DFT results

Q: What does r²SCAN give for Li2SrP2 (I4/mmm)?
A: The volume is 18.5 Å³ per atom.

Task: estimate the the study of adsorption in HSE06+D4 (starting from r2SCAN's structures) result for Tb3ThN4 (2 0 1) (Cmmm, no. 65).
Answer: adsorption energy of H by HSE06+D4 -0.31 eV

Q: What does r²SCAN give for Cu2HgSiTe3Se (Cm, no. 8)?
A: The volume is 26.6 Å³ per atom.

Experimentally, PbSbO2I (alloy, I4/mmm) has a band gap of 2.48 eV (UV/Vis diffuse reflectance).
Q: What does evGW0 give for PbSbO2I (I4mm, no. 107)?
A: The computed band gap is 2.56 eV.